Simulation summary

Compound; Symmetry; System; experiment; Method; Remark; Result
rutile tantalum(IV) oxide; -; -; TaO2 (I41/a): volume = 11.31 Å³/atom (diffraction); GGA-PBE; -; volume 12.0 Å³/atom
TiNiSi2; P4/mmm, tetragonal; -; -; GGA-PBEsol; -; lowest optical phonon at the zone centre (negative if imaginary) 63.37 cm⁻¹
BaIn4Si3; P4/mmm; +2.4% uniaxial strain along [100], other dimensions held; -; PET-MAD-S 1.6 (machine-learned potential); -; "energy relative to the unstrained cell 2.282 meV/atom; uniaxial stress, positive in tension 1.144 GPa"
wurtzite aluminium antimonide; P63mc, hexagonal; -3% isotropic strain within the (0001) plane; unstrained AlSb (F-43m): highest zone-centre phonon = 319 cm⁻¹ (infrared reststrahlen reflectivity); GGA-PBEsol; without LO-TO splitting; highest zone-center phonon 332 cm-1